First-principles data

Compound  Symmetry  System  Functional  Remark  Result  expt.
monoclinic ordered SiS0.5Se1.5  C2, monoclinic  constrained to the Ge2SSe3 lattice  DFT-HSE06  -  theoretical Eg (direct) 3.517 eV  -
HfTiIr2Zn2Ga2  P-4m2  -  r²SCAN+SOC  doubtful: the gap is so narrow that the bands may be crossed or inverted  theoretical Eg (direct) 0.554 eV  -
monoclinic HgLiBr3  C2/m, monoclinic  biaxially strained by +1% in the (001) plane  PBEsol+D3(BJ)  -  theoretical Eg (direct) 1.810 eV  -
hexagonal zinc(II) selenide  -  under +5.4% shear between [11-20] and [1-100]  DFT-HSE06  -  theoretical Eg (direct) 2.334 eV  unstrained ZnSe (wurtzite, P63mc): band gap = 2.8 eV (0 K, direct)
cubic TaAlPb2O6  Fm-3m, cubic  -  DFT (LDA)  -  theoretical Eg (direct) 2.568 eV  -
triclinic SbClBr2  P1, triclinic  -  HSE06+D3(BJ)  -  theoretical Eg (direct) 3.801 eV  -
monoclinic SbTeSe  C2/m, monoclinic  -  DFT-PBEsol  doubtful: the gap is so narrow that the bands may be crossed or inverted  theoretical Eg (direct) 0.294 eV  -
tetragonal BiBaO2I  I4mm, tetragonal  under +6.75% shear between [100] and [001]  M08-HX  -  theoretical Eg (direct) 5.894 eV  -
rhombohedral Zn3HgSTe3  R3m, rhombohedral  -  DFT-r2SCAN  doubtful: the gap is so narrow that the bands may be crossed or inverted  theoretical Eg (direct) 0.099 eV  -
Al2NP  P3m1  +1.6% biaxial strain in the (11-20) plane, other dimensions held  mBJ  -  theoretical Eg (direct) 0.174 eV  -
trigonal PtSnZrS6  P3m1, trigonal  under +0.75% shear between [11-20] and [1-100]  DD-RSH-CAM  -  theoretical Eg (direct) 2.047 eV  -
Sr2Ca2Mg2AsP3  Cm  +0.75% shear strain between [001] and [010]  DD-r²SCANH  -  theoretical Eg (direct) 2.398 eV  -
orthorhombic Ga3InSb3As  Pmm2, orthorhombic  uniaxial strain ε = +0.75% along [100]  DFT-HSE06  -  theoretical Eg (direct) 0.246 eV  -
trigonal AlGaInSb3  P3m1, trigonal  -  r²SCAN0  -  theoretical Eg (direct) 1.360 eV  -
orthorhombic AlIn3Sc2N6  Cmmm, orthorhombic  constrained to the Sc2Ga3AlN6 lattice  DFT-PBEsol  -  theoretical Eg (direct) 2.434 eV  -
NaZnCl3  R-3  -  HISS  -  theoretical Eg (direct) 6.520 eV; VRH shear modulus G 11.50 GPa; Hill Young's modulus EH 30.95 GPa; elastic stiffness c11 58.13 GPa; elastic stiffness c12 29.89 GPa; elastic stiffness c13 20.48 GPa  -
tetragonal ordered Cd0.25Zn0.75O  P-4m2, tetragonal  -  DFT-r2SCAN  -  theoretical Eg (direct) 0.657 eV  Cd0.25Zn0.75O (alloy, P63mc): band gap = 2.46 eV (film, near-band-edge luminescence)
rhombohedral SnCdGe2O6  R3, rhombohedral  constrained to the MgSnGe2O6 lattice  vdW-DF3-opt2  -  theoretical Eg (direct) 1.894 eV  -
cubic barium yttrium oxide  Fd-3m, cubic  +2.25% biaxial strain in (110), no Poisson relaxation  revM11  -  theoretical Eg (direct) 10.12 eV  -
tetragonal Cu2SrSiS4  I-42m, tetragonal  +3.6% biaxial strain in (001), no Poisson relaxation  DFT-HSE06  -  theoretical Eg (direct) 2.627 eV; strain-induced change in total energy 24.31 meV atom⁻¹; average in-plane stress (tensile positive) 4.911 GPa  unstrained Cu2SrSiS4 (P31): smallest direct gap = 3.4 eV (powder, diffuse reflectance)
hexagonal platinum(IV) sulfide  P6_3mc, hexagonal  biaxially strained by +1.6% in the (0001) plane  r²SCANh  -  theoretical Eg (direct) 1.716 eV  -
Mg2SnSiN4  I-42m  at 4 GPa  DFT-r2SCAN  -  theoretical Eg (direct) 2.513 eV  -
In3AlP4  I-42m  on the lattice of In3AlAs4  DFT-HSE06  -  theoretical Eg (direct) 1.299 eV  In3AlP4 (alloy, P63mc): band gap = 2.05 eV (nanostructure, 300 K, cathodoluminescence)
orthorhombic MgSiN2  Pna21  +0.8% biaxial strain in the (001) plane  DFT-HSE06  -  theoretical Eg (direct) 5.872 eV  MgSiN2 (Pna21): smallest direct gap = 6.35 eV (film, optical transmittance)